First-principles data

| crystal | space group | system | theory | remark | result | experiment |
|---|---|---|---|---|---|---|
| B20 MnSi (001) surface | - | 4.5 Å thick layer | GGA-PBE | - | density of states N(E) averaged over approximately E_F ± 0.2 eV 0.634 states/eV per atom; degree of spin polarisation around E_F -19.44 %; largest local spin magnetic moment μ_spin 2.740 μ_B | - |
| PdNiGeSi | - | (010) surface slab, film thickness ~12 Å, plane indexed on the ordered lattice | LDA | - | density of states N(E) averaged over approximately E_F ± 0.2 eV 0.539 states/eV per atom | - |
| purple plague (AuAl2) | - | (111) surface plane, 3.5 Å thick layer | LDA | - | density of states N(E) averaged over approximately E_F ± 0.2 eV 0.402 states/eV per atom | - |
| ordered Cs0.25K0.75Cl (11-20) surface | No. 166 | 9.2 Å thick layer | WC | - | electron affinity 0.76 eV | - |
| body-centered cubic Au (111) surface | - | 3.7 Å thick layer | LDA | doubtful: it includes the strain energy of another functional's geometry | γ_surf 1.54 J/m^2 | Au (Fm-3m): mean surface energy 1.41 J/m² (near melting point) |
| barium tin sulfide BaSnS2 | - | (010) surface slab, t ≈ 12 Å, outermost Ba atoms replaced with Sr | GGA-PBEsol | - | electron affinity 2.41 eV | - |
| RuIr intermetallic | No. 187 | - | GGA-PBE | - | density of states N(E) averaged over approximately E_F ± 0.2 eV 0.850 states/eV per atom; average band velocity magnitude at E_F 5.680 10⁵ m/s | - |
| B2 CoFe (110) surface | - | 4.0 Å thick layer | LDA | doubtful: it includes the strain energy of another functional's geometry | γ_surf 3.35 J/m^2 | - |
| Cu | Fm-3m | - | GGA-PBE | - | compression modulus 140 GPa | bulk modulus 135.3 GPa (single crystal, from literature single-crystal elastic constants) |
| MgCu intermetallic | No. 99 | - | GGA-PBEsol | doubtful | density of states N(E) averaged over approximately E_F ± 0.2 eV 0.330 states/eV per atom | - |
| ordered GaTe0.25Se0.5S0.25 | No. 156 | - | HSE06@PBE | - | calculated largest eigenvalue gap in the neighborhood of the Fermi level 0.975 eV; calculated electronic gap between occupied and empty levels 0.975 eV | - |
| Sn2PtSSe5 | No. 8 | free-standing 2D crystal, N = 2 layers | r²SCAN+D3(BJ) | - | calculated VBM–CBM gap 1.54 eV | - |
| W2MoS3Se3 | - | Br dopant on a S site (Br_S) (site 2 of 3) in a sheet, 1 out of 9 | GGA-PBE | - | total magnetic moment per cell 1 μ_B; largest local spin magnetic moment μ_spin 0.352 μ_B | - |
| Ni3Al4 intermetallic | No. 12 | - | GGA-PBE | - | cell volume per atom 14.5 Å^3/atom | - |
| TiSiO4 (100) surface | No. 65 | 9.4 Å thick layer | r²SCAN | - | electron affinity 6.88 eV | - |
| GaAlNAs | No. 156 | Fe dopant on a Ga site (Fe_Ga) (4-fold site), 1 out of 8 | GGA-PBE | doubtful: it includes the strain energy of another functional's geometry | substitutional energy 0.57 eV | - |
| cadmium copper fluoride CdCuF4 | No. 140 | - | HSE | - | calculated VBM–CBM gap 5.00 eV | - |
| iridium cobalt silicide IrCoSi4 | No. 166 | neutral Si on the Co site (Si_Co), 24-atom supercell | GGA-PBEsol | - | average nearest-neighbor outward relaxation at the defect site 0.161 Å; maximum host-atom displacement 0.169 Å | - |
| CuNi11Al4 | Pm-3m | - | EAM (force field) | - | compression modulus 110 GPa | - |
| ordered Cd0.25Hg0.75Se | No. 215 | - | PET-OMat-S (machine-learned potential) | - | compression modulus 41 GPa | - |
| β-Ge3N4 (0001) surface | No. 176 | 7.7 Å thick layer | PW91 | - | IP 5.99 eV | - |
| tungsten molybdenum silicide W2MoSi6 | No. 21 | neutral W on the Mo site (W_Mo), 36 atoms per supercell, pure elements as reference | GGA-PBE | doubtful: it includes the strain energy of another functional's geometry | formation energy E_f 0.50 eV | - |
| HInO2 | Pmn21 | neutral H interstitial, 32-atom cell, from the pure elements | vdW-DF2 | doubtful: it includes the strain energy of another functional's geometry | formation energy E_f 1.57 eV | - |
| β-AgMgSb (100) surface | - | 8.9 Å thick layer | PBE+D3 | doubtful: it includes the strain energy of another functional's geometry | γ_surf 0.75 J/m^2 | - |
| ordered Sn0.25Ge0.75 | No. 186 | Ga dopant on a Ge site (Ga_Ge) (next to 3 Ge and 1 Sn), 16.7% Ga doping | r²SCAN | - | density of states N(E) averaged over approximately E_F ± 0.4 eV 0.262 states/eV per atom | - |
| 3C-AlN | - | - | GGA-PBEsol | - | compression modulus 202 GPa | AlN (wurtzite, P63mc): bulk modulus 210 GPa (300 K) |
| SbI3 | No. 162 | neutral I-site vacancy (V_I), 24-atom supercell | LDA | doubtful: the moment doesn't fit the electron count, so bands are partly filled on this k-mesh | total magnetic moment per cell 0.505 μ_B; largest local spin magnetic moment μ_spin 0.057 μ_B | - |
| Ta2N | I41/amd | (110) surface, 6.2 Å film | LDA | doubtful: it includes the strain energy of another functional's geometry | γ_surf 3.57 J/m^2 | - |
| HfSiC2 | No. 186 | neutral H in an interstitial position (H_i), biaxially strained by +0.8% in the (0001) plane (ordered-cell indices), supercell of 32 atoms, chemical potentials of the pure elements | GGA-PBEsol | - | formation energy E_f 0.74 eV | - |
| HfThSi2O8 | I-4m2 | - | r²SCAN | - | orientationally averaged effective hole mass (harmonic average) 1.241 m₀; Γ-point frequency of the computational cell's topmost phonon branch 1009 cm⁻¹ | - |
| B1 SnC (001) surface | - | 4.7 Å thick layer | PBE+SOC | doubtful: it includes the strain energy of another functional's geometry | γ_surf 0.72 J/m^2 | - |
| rock-salt InN (001) surface | No. 225 | 9.3 Å thick layer | GGA-PBE | doubtful | density of states N(E) averaged over approximately E_F ± 0.2 eV 0.061 states/eV per atom | - |